DFT results

According to DFT (PBEsol), Sr2HfTiO6 (P4/mmm) has a unit-cell edge length a of 5.640 Å, a c-axis length of 4.019 Å, a density ρ of 6.464 g/cm3, an average nearest-neighbor distance of 2.137 Å and an average distance between Sr and its 12 nearest neighbours of 2.828 Å.
According to DFT (PBE), the (11-20) surface of Ga2AlPAs2 (P3m1) (10.0 Å film) has a VBM depth below vacuum of 5.18 eV.
According to DFT (LDA), BiSbTe₃ (P2/m) (remark: doubtful: it includes the strain energy of another functional's geometry) has a mixing enthalpy with respect to R-3m Bi₂Te₃ and R-3m Sb₂Te₃ of 1.838 meV per atom.
At the HSE06@PBE level, kyawthuite (bismuth antimonate) shows a calculated widest band gap in the vicinity of the Fermi level of 4.317 eV and a calculated occupied-unoccupied gap of 4.317 eV.
According to DFT (PBE), the (010) SnGeSb₂Te₅ surface (Cm) (12.4 Å film) has a calculated minimum direct band gap of 0.536 eV.
At the LDA+SOC level, an ultrathin sheet of CdI2-type hafnium diselenide (3 layers) shows an electron affinity χ of 5.32 eV.
According to DFT (PBEsol), ordered Sc₀.₅Ga₀.₅N (P3m1) has a formation enthalpy of -1.12 eV per atom.
According to r2SCAN+rVV10, an ultrathin sheet of PtAsF (P3m1) (1 layer) (remark: doubtful) has an electron affinity χ of 4.24 eV.
According to PBE0, Sr₄HfZrTi₂O₁₂ (I4/mmm) has a calculated band-gap energy of 4.56 eV.
According to DFT (r2SCAN), a neutral vacant W site in WTaN₂ (P-6m2) (36-atom cell, from the pure elements) has a formation enthalpy of -2.70 eV.
According to r2SCAN+rVV10, Ti substituting for Sb (3-fold site) in Sb2SSeI2 (P21/m) (1 in 8) has a net μ_spin per cell of 1 μB and a maximum local spin moment of 0.828 μB.
At the AM05 level, a neutral Rh vacancy in RhO2 (P42/mnm) (24-atom cell) shows an average DOS within approximately ±0.4 eV of the Fermi level of 0.665 states/eV per atom.
At the DFT (PBE) level, the (010) ordered MgS₀.₅Te₀.₅ surface (Cm) (8.7 Å film) shows an electron affinity χ of 3.30 eV.
At the DFT (PBEsol) level, C1b NiMnSb shows an average DOS within approximately ±0.2 eV of the Fermi level of 0.250 states/eV per atom, a mean Fermi velocity ⟨vF⟩ of 7.967 10⁵ m/s and a maximum local spin moment of 3.653 μB. Experiment gives it an ordered moment of 3.85 μB (half-Heusler, for Mn, spin moment only, XMCD sum rules).
At the WC level, the (11-20) surface of Li4Mg2AuGa (R3m) (9.2 Å film) shows a work function φ of 3.21 eV.
At the DFT (PBEsol) level, the (001) surface of fcc Ir (Fm-3m) (21.1 Å film) shows a calculated band-gap energy of 0.00 eV. Experiment gives bulk Ir (Fm-3m) a band gap of 0 eV (a metal, no gap).